Crystal  Space group  Case  Functional  Remark  Result  experiment
Mg3MnN4  Pmn21  at 600 K  DFT (r2SCAN)  -  lattice thermal conductivity 10 W/(m·K); monoisotopic lattice thermal conductivity 10 W/(m·K); lattice thermal conductivity including grain-boundary scattering (100 nm grains) 7.4 W/(m·K); lattice heat diffusivity 3.3 mm²/s; volumetric heat capacity at constant volume 3.15 MJ/(m³ K); heat-capacity-weighted anharmonic phonon linewidth as a percentage of frequency 2.4  -
trigonal O6SrTeTi  P312  -  DFT (r2SCAN)  -  electron polaron coupling constant α 2.94; electron polaron stabilization energy 191 meV; electron-polaron mass m_pol 1.8 m_0; Fröhlich α (holes) 7.60; average LO phonon energy 65 meV  -
tetradymite-type Bi2Te2Se  R-3m  at 300 K  r2SCAN+rVV10  -  lattice thermal conductivity 1.9 W/(m·K); monoisotopic lattice thermal conductivity 1.9 W/(m·K); lattice thermal conductivity including grain-boundary scattering (100 nm grains) 1.3 W/(m·K); lattice heat diffusivity 1.5 mm²/s; volumetric heat capacity at constant volume 1.23 MJ/(m³ K); heat-capacity-weighted anharmonic phonon linewidth as a percentage of frequency 3.1  thermal conductivity = 1.56 W/(m K) (conductivity 0.85e4 S/m)
orthorhombic aluminium hydride  Pnnm  at 300 K  DFT (r2SCAN)  -  median speed of heat-carrying phonons along the lowest-κ direction 3.7 km/s; median lifetime of phonons carrying heat along the worst-conducting direction 14 ps  -
orthorhombic Mg5SSe4  Immm  hole carriers  HSE06 + SOC  -  Seebeck coefficient at 900 K and a carrier concentration of 1e+18 cm⁻³ 677 μV/K; Seebeck coefficient at 900 K and a carrier concentration of 1e+19 cm⁻³ 480 μV/K; Seebeck coefficient at 900 K and a carrier concentration of 1e+20 cm⁻³ 288 μV/K; Seebeck coefficient at 900 K and a carrier concentration of 1e+21 cm⁻³ 140 μV/K  -
orthorhombic molybdenum hemicarbide  Pnnm  -  DFT (r2SCAN)  -  phonon cutoff frequency 692 cm-1; centroid of the phonon DOS 329 cm-1; Debye temperature ΘD based on the mean phonon frequency ⟨ω⟩ 631 K; width of the largest phonon bandgap 249 cm-1; zero-point vibrational energy (ZPVE) 61.2 meV atom⁻¹; specific heat capacity at constant volume cV (T = 298 K) 0.289 J/g·K  Mo2C (α, orthorhombic, Pbcn): Debye temperature = 473 K (calorimetric, counted per Mo atom only; nominal composition Mo0.65C0.35)
α-nickel(II) molybdate  -  -  r2SCAN+U  -  root-mean-square displacement of oxygen atoms along a at 298 K 0.088 Å; u_rms(O) along b at 298 K 0.090 Å; O c-axis RMS displacement at 298 K 0.088 Å  -
triclinic B6Ba3Ge2O16  P-1  -  DFT (r2SCAN)  -  root-mean-square displacement of barium atoms along a at 298 K 0.090 Å; u_rms(Ba) along b at 298 K 0.086 Å; Ba c-axis RMS displacement at 298 K 0.089 Å; root-mean-square displacement of germanium atoms along a at 298 K 0.066 Å; u_rms(Ge) along b at 298 K 0.077 Å; Ge c-axis RMS displacement at 298 K 0.065 Å  -
hexagonal HgP2  P6_3/mmc  -  r2SCAN + SOC  The undoped crystal's own electrons and holes change the coefficient by 10 μV/K or more up to 10¹⁹ per cm³ at 600 K and up to 10²⁰ at 900 K, and the second set's often at heavier doping and lower temperature too. Those values, of which some even have their sign reversed, hang on the gap, and on giving electrons and holes the same relaxation time. r2SCAN usually makes a gap too narrow. HSE06 gives these bands a gap of 0.27 eV  undoped a-axis Seebeck coefficient at room temperature -278 μV/K; undoped a-axis Seebeck coefficient at 600 K -188 μV/K; undoped a-axis Seebeck coefficient at 900 K -136 μV/K; Seebeck coefficient along c at zero doping and T = 300 K 148 μV/K; Seebeck coefficient along c at zero doping and T = 600 K 30 μV/K; Seebeck coefficient along c at zero doping and T = 900 K 28 μV/K  -
K2PdO2  Immm  -  DFT (r2SCAN)  -  energy above the convex hull 0.0 meV atom⁻¹; E_coh 3.48 eV atom⁻¹; volumetric mass density 4.47 g cm⁻³  density = 4.44 g/cm³ (X-ray density, X-ray diffraction)
monoclinic As3O9Sc  Cc  hole carriers  r2SCAN + SOC  The holes are so heavy that they may hop rather than move in bands, which the calculation assumes  peak thermoelectric power factor per relaxation time at room temperature 8.4 ×10¹⁰ W/(m K² s); peak thermoelectric power factor per relaxation time at 600 K 7.4 ×10¹⁰ W/(m K² s); peak thermoelectric power factor per relaxation time at 900 K 6.5 ×10¹⁰ W/(m K² s)  -
Fe2As  P4/nmm  -  DFT (r2SCAN)  -  phonon cutoff frequency 305 cm-1; centroid of the phonon DOS 172 cm-1; Debye temperature ΘD based on the mean phonon frequency ⟨ω⟩ 330 K; width of the largest phonon bandgap 0 cm-1; zero-point vibrational energy (ZPVE) 32.0 meV atom⁻¹; specific heat capacity at constant volume cV (T = 298 K) 0.376 J/g·K  Debye temperature = 296 K (polycrystal, calorimetric, low-temperature specific heat)
Ba2Ca2BiPO  I4mm  -  r2SCAN+rVV10  -  phonon cutoff frequency 380 cm-1; highest zone-center longitudinal optical phonon frequency 355 cm-1; centroid of the phonon DOS 156 cm-1; Debye temperature ΘD based on the mean phonon frequency ⟨ω⟩ 299 K; width of the largest phonon bandgap 0 cm-1; zero-point vibrational energy (ZPVE) 29.0 meV atom⁻¹  -
monoclinic AgF4OV  P2_1/c  -  DFT (r2SCAN)  -  optical dielectric constant 3.58; ε0 − ε∞ 4.62; refractive index (RI) 1.89; birefringence Δn 0.097; below-gap reflectance 0.095; electronic part of the polarisability (αel) 10.1 Å³ per formula unit  -
GaO  Imm2  -  DFT (r2SCAN)  -  centre wavenumber of the strongest Raman band 346 cm-1; area percentage of the strongest Raman peak 42; scattering efficiency per unit path length and solid angle of the strongest Raman peak 130 ×10⁻⁹ per cm per sr; total Raman scattering efficiency 320 ×10⁻⁹ per cm per sr; isotropic average of the electronic dielectric tensor 4.10  -
monoclinic F5TlZr  P2_1/c  n-type carriers  r2SCAN + SOC  -  Seebeck coefficient at 600 K and a carrier concentration of 1e+18 cm⁻³ -695 μV/K; Seebeck coefficient at 600 K and a carrier concentration of 1e+19 cm⁻³ -497 μV/K; Seebeck coefficient at 600 K and a carrier concentration of 1e+20 cm⁻³ -301 μV/K; Seebeck coefficient at 600 K and a carrier concentration of 1e+21 cm⁻³ -122 μV/K  -